First-principles data

Within MACE-MPA-0+D3(BJ) (machine-learned potential), ordered In₀.₇₅Ga₀.₂₅P₀.₂₅As₀.₇₅ (P3m1, trigonal) (-0.75% biaxial strain in the (0001) plane) is found to have a volume of 26.3 A^3/atom.
face-centered cubic W was studied in PET-MAD-S 1.6 (machine-learned potential), where its volume equals 16.1 A^3/atom. As measured, W (Im-3m) has a volume of 15.85 Å³/atom (298 K, diffraction).
SiBi₄Te₇ (P3̄m1, trigonal) (at 2 GPa) was studied in r2SCAN+rVV10, where its volume equals 31.5 A^3/atom.
CSe2 (R-3c) (at 1 GPa) was studied in r2SCAN+D3(BJ), where its volume equals 26.4 A^3/atom.
Within SevenNet-0 (machine-learned potential), Ba₂Mn₃O₅ (Immm, orthorhombic) is found to have a volume of 15.7 A^3/atom.
Within HSEsol, Mg2GeO4 (Fd-3m) is found to have a volume of 9.8 A^3/atom. Experimentally, it has a volume of 10.01 Å³/atom (diffraction).
Within GGA-PBEsol, Cu₂PbS₂Te (Imm2, orthorhombic) (at 1 GPa) is found to have a volume of 22.5 A^3/atom.
α-B2O3 (P3121) (started as P31) was studied in MACE-MPA-0 (machine-learned potential), where its volume equals 10.2 A^3/atom. Experimentally, it has a volume of 9.05 Å³/atom (diffraction).